First-principles data

## NbWReS₆, freestanding sheet, biaxial in-plane strain ε = +3.6%
GLLB-SC results
computed band gap: 0.9 eV

## tetragonal Ga₃NAs₂ (space group I4̄m2, No. 119), constrained to the Al₃NAs₂ lattice
PBEsol results
computed band gap: 0.0 eV

## tetragonal CaFe₂S₄ (space group I4₁/amd, No. 141), 6 GPa
PBE results
computed band gap: 0.0 eV

## tetragonal LaLuAl₂O₆ (space group I4̄2m, No. 121), -2% axial strain in the [110] direction
r²SCAN0+D4 results
computed band gap: 6.4 eV

## rhombohedral ZrWTi₂C₄ (space group R3̄m, No. 166), -1.5% isotropic strain within the (0001) plane
PBEsol results
computed band gap: 0.0 eV

## In3GaAs4 (space group R3m)
HSE06 results
computed band gap: 0.3 eV
experiment: In0.75Ga0.25As (alloy, F-43m): band gap = 0.57 eV (12 K, band-to-band photoluminescence peak)

## trigonal In₂AlSbAs₂ (space group P3m1, No. 156), -0.8% isotropic strain within the (0001) plane
PBEsol results
computed band gap: 0.0 eV

## monoclinic HfSn₃O₈ (space group C2/m, No. 12)
HSE06@PBE results
computed band gap: 3.7 eV

## wurtzite BeTe (space group P63mc)
SCAN results
computed band gap: 2.5 eV
experiment: BeTe (F-43m): band gap = 2.8 eV (indirect)

## ZnSiO3 (space group Ibam), +1.5% uniaxial strain along [100]
HSE06@PBE results
computed band gap: 5.4 eV

## BiTaO4 (space group I41/amd)
PBE0@PBE results
computed band gap: 4.6 eV
experiment: BiTaO4 (P-1): band gap = 3.06 eV (powder, UV-vis diffuse reflectance)

## hexagonal WSeTe (space group P6₃mc, No. 186)
PBE+D3(BJ) results
computed band gap: 0.7 eV

## NaInZr2O6 (space group P4/mmm)
PBE results
computed band gap: 0.0 eV

## trigonal SnPtS₂Se₂ (space group P3m1, No. 156)
LDA results
remark: doubtful: the gap is so narrow that the bands may be crossed or inverted
computed band gap: 0.0 eV

## ReMoO6 (space group Pmm2), -4.5% uniaxial strain along [010]
PBEsol results
computed band gap: 0.0 eV

## monoclinic SnGe₂Si₃N₈ (space group Pm, No. 6)
HSE06@PBE results
computed band gap: 3.7 eV

## tetragonal LiBe₂SiGe (space group P4/nmm, No. 129)
LDA results
computed band gap: 0.0 eV

## cubic aluminum monophosphide
GW (G0W0@PBE) results
computed band gap: 2.4 eV
experiment: band gap = 2.4 eV (300 K)

## monoclinic Mg₂CdZn₅O₈ (space group Cm, No. 8), -0.5% isotropic strain within the (001) plane
PBEsol results
computed band gap: 0.8 eV

## Ge9Si7 (space group Pm), +2.4% biaxial strain in the (100) plane
AM05 results
computed band gap: 0.0 eV

## Sr2CP2Cl2 (space group C2/m)
PBE0@PBE results
computed band gap: 2.9 eV

## tetragonal lead(IV) fluoride (space group I4/mmm, No. 139), 8 GPa
GW (G0W0@PBE) results
computed band gap: 3.8 eV

## zinc-blende SiGe
HSE06@PBE results
computed band gap: 1.1 eV
experiment: Si0.5Ge0.5 (alloy, amorphous): optical gap = 1.43 eV (film, hydrogenated a-Si,Ge:H, about 50 at.% Ge, magnetron sputtered, Tauc plot)

## B1 magnesium monoxide
r²SCAN results
computed band gap: 5.7 eV
experiment: band gap = 7.8 eV

## cubic MgNb₃ (space group Pm3̄m, No. 221)
PBE results
computed band gap: 0.0 eV

## tetragonal Ru₃Rh₂Al₅ (space group P4/mmm, No. 123), (100)-plane biaxial strain: +2%, cell clamped out of plane
PBE results
computed band gap: 0.0 eV

## BaSrHfZrO6 (space group P4/nmm)
r²SCAN results
computed band gap: 3.9 eV

## orthorhombic W₃MoSe₆Te₂ (space group Pmm2, No. 25), [010]–[001] shear strain: +5.4%
GW (G0W0@PBE) results
remark: doubtful: the step to a band edge, which was taken from another method's bands, may not hold here
computed band gap: 1.1 eV

## hexagonal In₂GaAlO₆ (space group P6̄m2, No. 187)
PBE0@PBE results
computed band gap: 4.2 eV

## hexagonal boron nitride (space group P6̄m2, No. 187)
HSE06@PBE results
computed band gap: 5.6 eV
experiment: optical gap = 6.04 eV (deep-UV cryogenic micro-photoluminescence of the exciton)

## trigonal MgBe₂P₂ (space group P3̄m1, No. 164)
PBEsol results
computed band gap: 0.6 eV

## cubic AuScAg₂ (space group Fm3̄m, No. 225), constrained to the AuScZn₂ lattice
PBEsol results
computed band gap: 0.0 eV